Simulation summary

DFT (PBEsol) gives Ta2NbVO10 (space group Cm) a lattice constant a of 7.622 Å, a length of lattice vector b of 7.533 Å, a c-axis length of 6.788 Å, a density ρ of 5.979 g/cm³, an average nearest-neighbor distance of 1.859 Å and a β (conventional cell) of 108.4 degrees.

DFT (r2SCAN) predicts that Co2Cu3NiAl6 (space group Pm) has a lattice constant a of 6.498 Å, a length of lattice vector b of 2.856 Å, a c-axis length of 8.231 Å, a density ρ of 6.051 g/cm³, an average nearest-neighbor distance of 2.471 Å and a β (conventional cell) of 108.1 degrees.

Experiment gives NaHg (Cmcm) a = 7.19, b = 10.79, c = 5.21 Å (diffraction, on the paper's own axes). DFT (PBEsol) gives NaHg (space group Cmcm) (under 2 GPa) a lattice constant a of 6.481 Å, a length of lattice vector b of 10.89 Å, a c-axis length of 5.086 Å, a density ρ of 8.276 g/cm³, an average nearest-neighbor distance of 3.107 Å and a shortest Na–neighbor distance in the first coordination shell of 3.107 Å.

DFT (r2SCAN) gives La2Co2Ge (space group R-3m) a lattice constant a of 4.022 Å, a c-axis length of 26.21 Å, a density ρ of 6.352 g/cm³ and an average nearest-neighbor distance of 2.588 Å.

Experiment gives GeS2 (P42/nmc) at ambient pressure a = 3.469, c = 10.975 Å (powder, Rietveld refinement). Experiment gives GeS2 (orthorhombic, Fdd2) at ambient pressure a density of 2.94 g/cm³ (single crystal). HSE06+D3 gives GeS2 (germanium disulfide) (space group P4_2/nmc) (under 2 GPa) a lattice constant a of 3.445 Å, a c-axis length of 10.71 Å, a density ρ of 3.575 g/cm³, an average nearest-neighbor distance of 2.218 Å, a shortest S–neighbor distance in the first coordination shell of 2.218 Å and a longest S–X distance (X = first-shell neighbor) of 2.218 Å.

When C6H12N3OP (R3m) at ambient pressure is measured, a = 9.28, c = 7.301 Å (diffraction). HSE06+D3 gives C6H12N3OP (space group R3m) (under 4 GPa) a lattice constant a of 8.726 Å, a c-axis length of 7.071 Å, a density ρ of 1.850 g/cm³, an average nearest-neighbor distance of 1.170 Å, a shortest C–neighbor distance in the first coordination shell of 1.087 Å and a longest C–X distance (X = first-shell neighbor) of 1.091 Å.

hybrid DFT (HSE06) gives BaPdS2 (space group Cmcm) (under biaxial strain of -1% in the (001) plane) a lattice constant a of 6.755 Å, a length of lattice vector b of 10.53 Å, a c-axis length of 5.734 Å, a density ρ of 5.015 g/cm³, an average nearest-neighbor distance of 2.547 Å and a shortest Ba–neighbor distance in the first coordination shell of 3.123 Å.

DFT (r2SCAN) gives Ni8AgAu3 (space group P-6m2) a lattice constant a of 4.260 Å, a c-axis length of 10.09 Å, a density ρ of 12.23 g/cm³ and an average nearest-neighbor distance of 2.476 Å.

DFT (r2SCAN) gives PtCu3Al6 (space group P3m1) a lattice constant a of 4.157 Å, a c-axis length of 10.01 Å, a density ρ of 6.072 g/cm³, an average nearest-neighbor distance of 2.463 Å, a shortest Al–neighbor distance in the first coordination shell of 2.417 Å and a longest Al–X distance (X = first-shell neighbor) of 3.032 Å.

When C10H8N2 (P21/c) is measured, a = 3.975, b = 9.263, c = 11.591 Å (100 K, diffraction, on the paper's own axes). HSE06+D3 gives C10H8N2 (space group P2_1/c) a lattice constant a of 3.977 Å, a length of lattice vector b of 9.211 Å, a c-axis length of 11.48 Å, a density ρ of 1.234 g/cm³, an average nearest-neighbor distance of 1.163 Å and a β (conventional cell) of 89.77 degrees.

DFT (r2SCAN) gives Ga6AlBN4As4 (space group P1) a lattice constant a of 6.714 Å, a length of lattice vector b of 6.776 Å, a c-axis length of 7.048 Å, a density ρ of 5.417 g/cm³, an average nearest-neighbor distance of 1.976 Å and a shortest Al–neighbor distance in the first coordination shell of 1.857 Å.

Measurements on Sr2Fe2O5 (Pbcm) find a = 5.523 Å (single crystal, 100 K, single-crystal synchrotron X-ray diffraction, on the paper's own axes). DFT (r2SCAN) predicts that brownmillerite Sr2Fe2O5 (space group Pbcm) (uniaxially strained by +1.6% along [010]) has a lattice constant a of 5.472 Å, a length of lattice vector b of 11.35 Å, a c-axis length of 15.76 Å, a density ρ of 4.979 g/cm³, an average nearest-neighbor distance of 2.036 Å and a shortest O–neighbor distance in the first coordination shell of 1.865 Å.

As measured, Co2Ge (orthorhombic Co2Si-type, Pnma) has a = 5.02, b = 3.82, c = 7.26 Å (XRD, on the paper's own axes). As measured, unstrained Co2Ge (hexagonal, P63/mmc) has a density of 8.91 g/cm³ (theoretical). DFT (PBEsol) predicts that Co2Ge (dicobalt germanide) (space group Pnma) (uniaxially strained by -0.8% along [010]) has a lattice constant a of 4.961 Å, a length of lattice vector b of 3.740 Å, a c-axis length of 7.152 Å, a density ρ of 9.535 g/cm³, an average nearest-neighbor distance of 2.336 Å and a shortest Ge–neighbor distance in the first coordination shell of 2.319 Å.

DFT (r2SCAN) gives MgZrPd2 (space group P4/mmm) a lattice constant a of 3.238 Å, a c-axis length of 6.640 Å, a density ρ of 7.832 g/cm³ and an average nearest-neighbor distance of 2.818 Å.

DFT (r2SCAN) gives Cu2ZnSnSe2Te2 (space group C2) (+1.5% uniaxial strain along [001]) a lattice constant a of 13.18 Å, a length of lattice vector b of 5.880 Å, a c-axis length of 5.990 Å, a density ρ of 5.807 g/cm³, an average nearest-neighbor distance of 2.492 Å and a shortest Se–neighbor distance in the first coordination shell of 2.421 Å.

DFT (r2SCAN) gives Ru4Pd4Ni (space group I4/mmm) (uniaxially strained by +3% along [001]) a lattice constant a of 8.072 Å, a c-axis length of 3.886 Å, a density ρ of 11.66 g/cm³, an average nearest-neighbor distance of 2.607 Å, a shortest Ni–neighbor distance in the first coordination shell of 2.711 Å and a longest Ni–X distance (X = first-shell neighbor) of 2.779 Å.